Q: What does DFT (r2SCAN) give for triclinic ordered Mg0.5Cd0.5Te0.375S0.125Se0.5 (P1, no. 1)?
A: The calculated bandgap is 0.3 eV.

Task: estimate the DFT (PBEsol) result for higher manganese silicide Mn4Si7 (+0.8% strain applied along the [001] axis) (remark: doubtful).
Answer: mean electronic dielectric constant ε∞ 26.56 and long-wavelength index of refraction (isotropic average) 5.154

Q: What does SCAN give for AgAlZrSe4 (I-4) (remark: doubtful: it includes the strain energy of another functional's geometry)?
A: The formation energy is -0.9 eV/atom.

Q: What does DFT (LDA) give for trigonal TeAsBr (P3m1, no. 156) (remark: doubtful: it includes the strain energy of another functional's geometry)?
A: The relative energy E_rel (reference: C2/m structure) is -48.23 meV per atom.

Task: estimate the DFT (r2SCAN) result for rhombohedral AlLaS3 (R-3c, no. 167) (-3% strain applied along the [1-100] axis).
Answer: calculated bandgap 1.8 eV

Q: What does BEEF-vdW give for La4AgO7 (C2/m) (remark: doubtful: it includes the strain energy of another functional's geometry)?
A: The formation energy is -3.0 eV/atom.

Task: estimate the DFT (PBEsol) result for Ti4CoNi3Si4 (Pm) (-4.5% uniaxial strain along [010]).
Answer: average volume per atom 13 Å^3/atom

Q: What does HSEsol give for ZrO2 (P3121) (on the lattice of TiO2)?
A: The calculated min. direct gap is 6.435 eV.
As measured, unstrained ZrO2 (monoclinic, P21/c) has a smallest direct gap of 5.3 eV (electron energy loss spectroscopy).

Task: estimate the rMS-RPBEl result for rhombohedral AlGa4N2P3 (R3m, no. 160) (under 10 GPa pressure).
Answer: calculated bandgap 0.0 eV

Task: estimate the PBE0 result for Sc2S3 (Fddd).
Answer: calculated min. direct gap 2.715 eV and median optical transition energy 6.405 eV
When Sc2S3 (Fddd) is measured, the optical gap is 2.53 eV (at an unstated temperature, by diffuse reflectance, on a powder).

Task: estimate the DFT (PBEsol) result for orthorhombic Pd6TaSc (Amm2, no. 38).
Answer: formation energy -0.7 eV/atom

Q: What does MACE-MPA-0 (machine-learned potential) give for trigonal Zn2CdO3 (P3m1, no. 156) ((10-10)-plane biaxial strain: +2.25%)?
A: The average volume per atom is 14 Å^3/atom.

Task: estimate the SevenNet-l3i5 (machine-learned potential) result for trigonal YIn3Sc2N6 (P3m1, no. 156).
Answer: lowest optical-branch frequency at the BZ center (negative for an imaginary mode) 63.61 cm-1

Task: estimate the DFT (PBEsol) result for rhombohedral FeRbF6 (R-3m, no. 166).
Answer: formation energy -2.1 eV/atom

Task: estimate the DFT (r2SCAN) result for monoclinic Ni3CoTi4 (Cm, no. 8).
Answer: density of states within about 0.4 eV of the Fermi energy 0.736 states/eV per atom

Task: estimate the r2SCAN+rVV10 result for trigonal MnSe (P-3m1, no. 164) ((0001)-plane biaxial strain: +2%).
Answer: calculated bandgap 1.6 eV
As measured, unstrained MnSe (NaCl type, Fm-3m) has a band gap of 2.5 eV.